Computed values

At the hybrid DFT (HSE06) level, caesium selenocyanate (P4mm) shows a calculated direct band gap of 4.20 eV.
According to hybrid DFT (HSE06), SrPtAs2 (Cmcm) has a calculated bandgap of 0.0 eV.
According to r2SCAN+rVV10, Y3Ge3H2 (Cmcm) has an average volume per atom of 17 Å³/atom.
At the DFT (r2SCAN) level, Mg2RuGe (P6_3/mmc) shows a photon-energy span of the hyperbolic band of 0.17 eV, a C* (CIE L*C*h) of 7, a L* colour parameter of 75, a CIE a* of 0.00, a color coordinate b* of 7 and a plasma energy (minimum over polarisation directions) of 3.27 eV.
According to r2SCAN+D4, Ta2O3(C2O4)2 (Cmmm) has a lowest optical phonon frequency of 35 cm^-1, a highest Γ-point phonon frequency including LO–TO splitting of 1807 cm^-1, a total bandwidth of hyperbolic dispersion of 769 cm^-1 and a lowest polar phonon frequency of 120 cm^-1.
At the DFT (r2SCAN) level, SrPd3Ga2 (P6/mmm) shows a smallest principal plasma frequency of 2.39 eV, a maximum plasma frequency over all directions of 7.74 eV, an rms Fermi velocity of 9.47 10⁵ m/s, a ρ0λ of 22.0 10⁻¹⁶ Ω m², a resistivity times electron mean free path along the axis where the product is smallest of 9.5 10⁻¹⁶ Ω m² and a product of bulk resistivity and mean free path along the least favourable axis of 64.7 10⁻¹⁶ Ω m².
According to r2SCAN with spin-orbit coupling, by independent particles and with the shift to HSE06's gap, Li11Ta3O9F4 (Cm) (gap: HSE06, wavelength: 589, thickness: 500) has a polarization anisotropy of the absorption onset with spin-orbit coupling of 2.68 eV, a linear absorption coefficient at a wavelength of 589 nm including spin-orbit effects of 0.00 per μm, a maximum theoretical photovoltaic efficiency of a 500 nm thick absorber layer including spin-orbit coupling of 5.8 %, an ε∞ (IPA+SOC) of 4.01 and an Abbe number νd with spin-orbit interaction included of 11.6.
At the DFT (r2SCAN) level, YBeAl3 (I4mm) shows a ρ_calc of 3.41 g/cm³, an E_hull (compound itself excluded from the hull) of 44 meV/atom, an E_coh of 4.08 eV atom⁻¹ and a DOS(EF) of 0.25 per eV per atom.
At the r2SCAN, for the best-conducting or the mean polarisation level, KBaTa2O6 (Fm-3m) shows a lowest plasmon energy ħω_p (highest-conductivity or averaged polarization) of 1.90 eV.
At the DFT (r2SCAN) level, RbAuTe (Pmma) shows an electronic dielectric constant of 4.79, a lowest optical phonon frequency at Γ of 21 cm^-1 and a highest Γ-point phonon frequency including LO–TO splitting of 198 cm^-1.
At the G0W0 with spin-orbit coupling level, SrSnS2 (Pm) shows a calculated bandgap of 1.2 eV.
At the DFT (r2SCAN) level, pyrochlore lanthanum stannate shows a formation energy per atom of -2.8 eV atom⁻¹. In experiments on La2Sn2O7 (Fd-3m), the formation enthalpy is -3091 kJ/mol (drop solution calorimetry with the oxides' enthalpies).
According to r2SCAN, of the electrons alone, at long wavelengths, CdPt3O6 (Cmmm) has a refractive index n of 3.360 and a birefringence Δn of 0.735.
According to r2SCAN+rVV10, Ge2SeBr2 (Cm) has a net magnetization of 0.0 μB per atom.
At the DFT-PBE level, Mg6NiSi2 (P-62m) shows an average volume per atom of 18 Å³/atom.
According to r2SCAN+rVV10, Ti2CClF (P3m1) has a formation energy per atom of -2.0 eV atom⁻¹.
At the r2SCAN's bands with HSE06's correction to the gap (without spin-orbit coupling) level, SrAlGeH (P3m1) (temperature: 300, doping: 19) shows a calculated signed gap of the bands employed (below zero for overlapping bands) of 1.21 eV.
According to DFT (r2SCAN), KInF4 (Cmc21) has a net magnetization of 0.0 μB per atom.
At the PBE+D3 level, SbCl3 (R3c) shows a ρ_calc of 3.12 g/cm³. Experimentally, SbCl3 (Pnma) has a density of 3.14 g/cm³ (from unit cell).
According to DFT (r2SCAN), NaLi2As (I-4m2) has a net magnetization of 0.0 μB per atom.
At the DFT (r2SCAN) level, LuSeF (P4/nmm) shows an incompressibility of 104 GPa.
At the r2SCAN+rVV10 level, AcAlI (P-3m1) (remark: the magnetic order is undecided) shows a largest site-resolved magnetic moment of 0.05 μ_B, a volume magnetization μ0M of 0.02 T, an absolute value of the spin polarization at EF of 40 % and an energy of the lowest non-ferromagnetic order relative to the ferromagnetic state of 4 meV per magnetic atom.
At the DFT-PBEsol level, ScTiMo2C4 (P-3m1) shows an ω_log of 33.9 meV, a London penetration depth λL in the clean limit of 86 nm, a clean-limit coherence length of 8 nm, a superconducting gap variation over the Fermi surface of 24 % and an electron–phonon coupling constant times mean square phonon energy of 2041 meV².
According to r2SCAN, of the electrons alone, at long wavelengths, RbAuP (Cmce) has a birefringence Δn of 0.693 and a refractive index n of 2.596.
According to DFT (r2SCAN), lutetium(III) phosphate (I-42m) has a ρ_calc of 6.59 g/cm³ and an E_coh of 6.34 eV atom⁻¹. In the lab, LuPO4 (I41/amd) shows a density of 6.53 g/cm³.
According to r2SCAN+rVV10, for its lowest face, zirconium tritelluride (P2_1/m) has an E_surf of 0.20 J/m^2 and a work function of 5.01 eV.
According to DFT (r2SCAN), CuZr3Te6 (P2_1/m) has a formation energy per atom of -0.9 eV atom⁻¹.
At the r2SCAN+D4 level, PtHfSe2S2 (P2/m) shows a net magnetization of 0.0 μB per atom.
According to DFT (r2SCAN), pyrite-type rhodium ditelluride has an average volume per atom of 23 Å³/atom. Measurements on it find a volume of 22.27 Å³/atom (diffraction).
According to isotropic Eliashberg theory in PBEsol, ScNbRu2 (Fm-3m) has an isotropic Eliashberg Tc of 0.0 K.
At the DFT (r2SCAN) level, KHg2ScTe4 (C2/m) shows a formation energy per atom of -0.8 eV atom⁻¹.
At the hybrid DFT (HSE06) level, KCdSb (P4/nmm) shows a calculated direct band gap of 0.34 eV.